DFT results

crystal, symmetry, case, theory, remark, result, expt.
Sc₂Co₂N₃Cl₃, P6̄m2, -, GGA-PBE, not the ground state, DOS within ~0.2 eV of E_F 0.794 states/eV per atom; spin polarisation of the electronic states near the Fermi level -36.10 %, -
LiF₂H, R3̄m, biaxially strained by -1% in the (0001) plane, PBE0@PBE, -, calculated E_g^dir 11.23 eV, -
CsCl-type thallous bromide, -, -, GGA-PBEsol, -, elastic modulus C44 10.48 GPa; Hill-averaged Poisson ratio 0.321; polycrystalline longitudinal elastic wave velocity v_l 2.314 km s⁻¹; S-wave velocity of the polycrystalline material 1.189 km s⁻¹; Debye characteristic temperature from elastic data 127.8 K, "C44 7.56 GPa (cubic, single crystal, 293 K), Poisson's ratio 0.32, longitudinal speed of sound 2.139 km/s (CsCl type, single crystal, 300 K, Hill average of single-crystal constants, ultrasonic pulse), transverse speed of sound 1.096 km/s (CsCl type, single crystal, 298 K, Hill average of single-crystal constants, ultrasonic pulse), Debye temperature 115 K"
ordered Sr₀.₅Ca₀.₅ZrO₃, P4/mmm, -, r²SCAN, -, lattice parameter a 4.133 Å; lattice constant c 8.264 Å; calculated density 4.779 g/cm3; mean distance to the closest neighbouring atom 2.231 Å, -
beta-lutetium disilicate, -, -, rev-vdW-DF2, -, calculated E_gap 4.6 eV, "optical gap 7.15 eV (10 K, exciton peak in synchrotron VUV luminescence excitation)"
SnPbSSe, -, "sheet, both in-plane lattice constants changed by +2.25%", r²SCAN, doubtful, VBM depth below vacuum 3.9 eV, -
L12 TiPd₃, Pm3̄m, -, PET-OMat-S (machine-learned potential), -, lowest optical-branch frequency at the BZ center (negative for an imaginary mode) 127.2 1/cm, -
Fe4InAlB4, Cmmm, -, r²SCAN, not the ground state, enthalpy of formation -0.1 eV per atom, -